DFT results

## GeSiO4 (P21)
HSE06@PBE results
calculated band gap: 6.46 eV

## wurtzite AlSb (P63mc)
DFT-r2SCAN results
hole eff. mass (directional harmonic avg.): 0.242 m₀
G<sub>Hill</sub>: 31.80 GPa
Hill-averaged Young's modulus: 80.16 GPa
elastic constant C<sub>11</sub>: 102.5 GPa
elastic constant C<sub>12</sub>: 37.31 GPa
measured: AlSb (F-43m): hole mass 0.39 m_e, shear modulus 33 GPa (polycrystal, 298 K); AlSb (zincblende, F-43m): Young's modulus 79.4 GPa (isotropic polycrystal average)

## tetragonal Hf<sub>2</sub>CO<sub>2</sub> (I-4m2, no. 119), under an applied pressure of 3 GPa
DFT-PBEsol results
volume per atom: 13.8 Å³ per atom

## tetragonal Sr<sub>2</sub>ZrSnO<sub>6</sub> (I4/m, no. 87)
DFT-PBEsol results
remark: without LO-TO splitting
maximum zone-center phonon frequency (no LO-TO splitting): 778 cm^-1

## trigonal LiTi<sub>3</sub>S<sub>6</sub> (P-3m1, no. 164)
PBE+D3(BJ) results
length of lattice vector a: 3.364 Å
unit cell dimension c: 17.14 Å
density ρ: 3.388 g cm⁻³
avg. NN distance r<sub>NN</sub>: 2.422 Å

## Sb<sub>2</sub>S<sub>3</sub>, free-standing 2D crystal, +2% in-plane uniaxial strain perpendicular to the shortest lattice vector, other dimensions fixed
DFT-r2SCAN results
IP: 5.51 eV

## hexagonal Ta<sub>2</sub>NbC<sub>3</sub> (P-6, no. 174)
DFT-PBEsol results
density ρ: 11.40 g cm⁻³
avg. NN distance r<sub>NN</sub>: 2.156 Å
length of lattice vector a: 5.242 Å
unit cell dimension c: 3.003 Å
average C-site bond length (5 nearest neighbors): 2.176 Å

## HfZrTi2O8 (Pmmm), -2% biaxial strain in the (001) plane
DFT-r2SCAN results
volume per atom: 11.2 Å³ per atom

## HfWO4 (P4/mmm)
DFT-PBE results
remark: without LO-TO splitting
maximum zone-center phonon frequency (no LO-TO splitting): 631 cm^-1

## rhombohedral ordered Cd<sub>0.5</sub>Zn<sub>0.5</sub>Te (R3m, no. 160)
DFT-PBEsol results
heat of formation: -0.37 eV per atom

## hexagonal LaPb<sub>2</sub> (P6/mmm, no. 191)
DFT-PBEsol results
electronic DOS in a window of about ±0.2 eV centered on the Fermi energy: 0.727 states/eV per atom

## rutile SnO2 (P42/mnm), -3% uniaxial strain along [001]
DFT-PBEsol results
lowest ω<sub>opt</sub>(Γ) (< 0 if imaginary): 96.22 cm^-1

## monoclinic Li<sub>2</sub>MnO<sub>3</sub>, ε_[100] = +0.75%, uniaxial
DFT-PBEsol results
remark: not the ground state
length of lattice vector a: 4.930 Å
lattice parameter b: 8.450 Å
unit cell dimension c: 4.982 Å
density ρ: 3.970 g cm⁻³
avg. NN distance r<sub>NN</sub>: 1.935 Å
shortest O–neighbor distance in the first coordination shell: 1.890 Å
measured: Li2MnO3 (monoclinic layered, honeycomb ordered, C2/m): a = 4.928, b = 8.527, c = 5.022 Å (synchrotron powder diffraction, on the paper's own axes); unstrained Li2MnO3 (monoclinic C/2m, C2/m): density 3.868 g/cm³ (powder, pycnometry)

## monoclinic ordered Sn<sub>0.1</sub>Si<sub>0.4</sub>Ge<sub>0.5</sub> (Cm, no. 8)
HSE06@PBE results
calculated band gap: 0.87 eV

## β-SbO<sub>2</sub> (C2/c, no. 15)
GLLB-SC results
hole eff. mass (directional harmonic avg.): 1.673 m₀

## tetragonal Co<sub>4</sub>Hf<sub>4</sub>Si<sub>7</sub> (I4/mmm, no. 139), -3% isotropic strain within the (001) plane
PET-MAD-S 1.6 (machine-learned potential) results
elastic strain energy: 33.13 meV/atom
mean in-plane normal stress in the tension-positive convention: -13.79 GPa